First-principles data

tetragonal Ti5TaPd8 (space group P4/mmm) / r2SCAN / calculated E_gap 0.00 eV
hexagonal CaMg3O4 (space group P6_3/mmc) / r2SCAN / bulk modulus B0 149 GPa
cubic TlInCl2 (space group P2_13) / r2SCAN+rVV10 / ρ 5.90 g/cm^3 / cohesive energy 2.99 eV per atom
hexagonal Ru3B2(0001) (space group P6_3/mmc), slab: large / r2SCAN / adsorption energy E_ads of N at the r2SCAN level -0.86 eV / adsorption energy E_ads of O at the r2SCAN level -0.33 eV / r2SCAN adsorption energy of N relative to that of O -0.52 eV
Ti5V7Ge8C8 (space group P-3m1) / r2SCAN / shear modulus 110 GPa / Young's modulus 275 GPa
Hg4Ti2Te3S (space group P-3m1) / r2SCAN / decomposition energy ΔEd (compound minus competing phases) 54 meV atom⁻¹ / cohesive energy 2.67 eV per atom / electronic density of states at the Fermi level N(EF) 0.34 per eV per atom
tetragonal Ru3Ga2Sb5 (space group I4/mmm) / r2SCAN+rVV10 / magnetic moment per atom 0.00 Bohr magnetons per atom
rhombohedral CaTa2O6 (space group R3) / r2SCAN / calculated smallest valence-to-conduction band separation at the same k-point 3.49 eV
trigonal Ba4Au2WO6 (space group P-3m1) / r2SCAN / magnetic moment per atom 0.00 Bohr magnetons per atom
trigonal Ca2(CN2)F2 (space group P-3m1) / HSE06 / calculated smallest valence-to-conduction band separation at the same k-point 5.44 eV
TaW4Sn (space group I4/mmm) / r2SCAN / formation enthalpy 0.02 eV per atom
beta-TeO2 (space group Pbca) / r2SCAN / cell volume per atom 15.9 Å^3/atom; vs experiment: volume = 15.36 Å³/atom (diffraction)
trigonal Mg15Te4Se11(11-20) (space group P3m1) / r2SCAN / surface energy σ 0.45 J/m^2
MgZnSiO4 (space group Pnma) / r2SCAN / formation enthalpy -2.64 eV per atom
triclinic K2PbOTe (space group P-1) / r2SCAN / ρ 4.11 g/cm^3 / decomposition energy ΔEd (compound minus competing phases) 60 meV atom⁻¹ / cohesive energy 3.09 eV per atom
tetragonal CsBa3Sc12Ge4N9 (space group P4/nmm) / r2SCAN / cell volume per atom 18.6 Å^3/atom
monoclinic Ba5Ag6C32 (space group P2/m) / r2SCAN / cell volume per atom 15.6 Å^3/atom
trigonal Ca2Nd2Mn2O9 (space group P321) / HSE06 (remark: 4f levels left out) / calculated E_gap 4.16 eV
c-BAs / r2SCAN / ρ 5.20 g/cm^3 / decomposition energy ΔEd (compound minus competing phases) 19 meV atom⁻¹ / cohesive energy 4.63 eV per atom; vs experiment: density = 5.22 g/cm³ (zincblende, 300 K)
orthorhombic NbO(AsO4) (space group Pnma) / r2SCAN / formation enthalpy -2.10 eV per atom
tetragonal PmCo2Si2 (space group I4/mmm) / r2SCAN / formation enthalpy -0.72 eV per atom
cubic Tl2TeCl6 (space group Fm-3m) / HSE06 / calculated E_gap 3.10 eV
monoclinic PuCl5 (space group C2/c) / r2SCAN+rVV10 (remark: the magnetic order is undecided) / magnetic moment per atom 0.50 Bohr magnetons per atom
wurtzite GeSi (space group P63mc) / r2SCAN+rVV10 / formation enthalpy 0.03 eV per atom